Simulation summary

r²SCAN predicts that Ge2Ni5Zn4 [Immm] has a mean atomic volume of 12.5 Å3/atom.
r²SCAN+rVV10 predicts that Se2SiTa2Te2 [P21/c] has a mean atomic volume of 24.4 Å3/atom.
r²SCAN+rVV10 gives CuIIn31P31 [R3m] (no spin) a mean atomic volume of 25.6 Å3/atom.
r²SCAN+rVV10 predicts that BaRu2Sb2 [I4/mmm] has a mean atomic volume of 24.1 Å3/atom.
r²SCAN gives CaN36Na9Zr24 [P2/m] a mean atomic volume of 13.3 Å3/atom.
r²SCAN+U predicts that K6Mo3O13Rb [P-1] has a mean atomic volume of 19.2 Å3/atom.
r²SCAN predicts that Al2Co2Ge [P-3m1] has a mean atomic volume of 13.2 Å3/atom.
r²SCAN predicts that Ag2Br2Cl2Zn [F-43m] has a mean atomic volume of 24.7 Å3/atom.
r²SCAN predicts that GePd6Ti [Fm-3m] has a mean atomic volume of 14.8 Å3/atom.
r²SCAN gives P-phase sodium niobate a mean atomic volume of 11.9 Å3/atom. When NaNbO3 (Pbcm) is measured, the volume is 11.89 Å³/atom (diffraction).
DFT-LDA predicts that ordered Ta2Se0.5S0.5 [P4/nmm] has a mean atomic volume of 17.0 Å3/atom.
r²SCAN gives LuHfN2 [R-3m] a mean atomic volume of 12.3 Å3/atom.
r²SCAN gives Ag17F9Pd [P3m1] a mean atomic volume of 14.7 Å3/atom.
r²SCAN predicts that B8FeV7 [Pmm2] has a mean atomic volume of 8.9 Å3/atom.
r²SCAN predicts that LaMoS3 [R-3] has a mean atomic volume of 28.3 Å3/atom.
r²SCAN+rVV10 gives BiH3Mg2O6 [Cm] a mean atomic volume of 10.0 Å3/atom.
r²SCAN+rVV10 gives K2Sn3O7 [P-1] a mean atomic volume of 15.9 Å3/atom.
HSEsol gives AgZn2AlTe4 [I-42m] a mean atomic volume of 28.9 Å3/atom.
r²SCAN predicts that Ca15EuO32 [I4/mmm] has a mean atomic volume of 12.1 Å3/atom.
r²SCAN predicts that AuIn2Rh [P21] has a mean atomic volume of 18.4 Å3/atom.
r²SCAN gives Li4TaN3 [Ibca] a mean atomic volume of 10.4 Å3/atom. As measured, it has a volume of 10.57 Å³/atom (diffraction).
r²SCAN predicts that CuGdKO6W [P21] has a mean atomic volume of 13.1 Å3/atom.
r²SCAN gives Li8Ba3Ca3Si4N12 [P2] a mean atomic volume of 12.2 Å3/atom.
r²SCAN gives V4Pd2C3 [P-3m1] a mean atomic volume of 10.9 Å3/atom.